DFT results

Ga₂SiO₅ (Cmc2₁, no. 36) / r2SCAN (remark: without LO-TO splitting) / highest Γ-point phonon frequency: 1076 cm^-1
β-Ga2O3 (C2/m) / r2SCAN+rVV10 (remark: without LO-TO splitting) / highest Γ-point phonon frequency: 768 cm^-1; vs experimental value: highest zone-centre phonon 763 cm⁻¹ (β, 298 K, Ag(10), highest Raman-active mode)
CaTiN₂ (P4/nmm, no. 129) / r2SCAN (remark: without LO-TO splitting) / highest Γ-point phonon frequency: 847 cm^-1
Na₄WO₅ (P-1, no. 2) / HSE06 (remark: without LO-TO splitting) / highest Γ-point phonon frequency: 814 cm^-1
KNbMoO₆ (Cc, no. 9) / r2SCAN (remark: without LO-TO splitting) / highest Γ-point phonon frequency: 962 cm^-1
BaHf(BO₃)₂ (R-3, no. 148) / r2SCAN+rVV10 (remark: without LO-TO splitting) / highest Γ-point phonon frequency: 1269 cm^-1
KTlSb₂Te₄ (R-3m, no. 166) / r2SCAN+rVV10 (remark: without LO-TO splitting) / highest Γ-point phonon frequency: 162 cm^-1
Ca₇Mg₅Te₄O₂₄ (R3, no. 146) / r2SCAN (remark: without LO-TO splitting) / highest Γ-point phonon frequency: 783 cm^-1
AlSbTe (Pnma, no. 62) / r2SCAN (remark: without LO-TO splitting) / highest Γ-point phonon frequency: 344 cm^-1
CsKHfO3 (I4mm) / r2SCAN (remark: without LO-TO splitting) / highest Γ-point phonon frequency: 709 cm^-1
Li3TlCl6 (C2/m) / r2SCAN+rVV10 (remark: without LO-TO splitting) / highest Γ-point phonon frequency: 332 cm^-1
Cs2HfCl6 (Fm-3m) / r2SCAN+rVV10 (remark: without LO-TO splitting) / highest Γ-point phonon frequency: 330 cm^-1
Ti₂NbO₂N₃ (Cmcm, no. 63) / r2SCAN (remark: without LO-TO splitting) / highest Γ-point phonon frequency: 744 cm^-1
CdGeP₂ chalcopyrite / r2SCAN+rVV10 (remark: without LO-TO splitting) / highest Γ-point phonon frequency: 389 cm^-1
Mg₃B₂C₄N₄ (C2/m, no. 12) / r2SCAN+rVV10 (remark: without LO-TO splitting) / highest Γ-point phonon frequency: 1966 cm^-1
fluorite CaF₂ / r2SCAN (remark: without LO-TO splitting) / highest Γ-point phonon frequency: 328 cm^-1; vs experimental value: highest zone-centre phonon 323 cm⁻¹ (fluorite, single crystal, 300 K, Raman spectroscopy)